Calculated properties

We ran RPA@r2SCAN on orthorhombic LiTiNO in No. 59 and found that its energy of formation is -2.13 eV/atom.
We ran HSE06 on tetragonal AgRhPt₂Al₄ in No. 99 and found that its energy of formation is -0.89 eV/atom.
When orthorhombic ZrAuCuSn in No. 47 is calculated with PET-OMat-S (machine-learned potential), the energy of formation is -0.31 eV/atom.
When zincblende BeS is calculated with rVV10, the energy of formation is -1.22 eV/atom. In the lab, BeS (F-43m) shows a formation enthalpy of -56 kcal/mol (zincblende, 298.15 K, solution calorimetry).
We ran optB88-vdW on Hf3S3Se2Te in P3m1 (remark: doubtful: it includes the strain energy of another functional's geometry) and found that its energy of formation is -1.54 eV/atom.
We ran PBEsol on rhombohedral RbCO₃ in No. 167 and found that its energy of formation is -1.42 eV/atom.
When orthorhombic Cu₂HgSiSe₂Te₂ in No. 42 is calculated with PBEsol, the energy of formation is -0.16 eV/atom.
We ran LDA on CsCl-type CoZr (remark: not the ground state) and found that its energy of formation is -0.35 eV/atom. As measured, it has a formation enthalpy of -71.6 kJ/mol (298 K, direct synthesis calorimetry).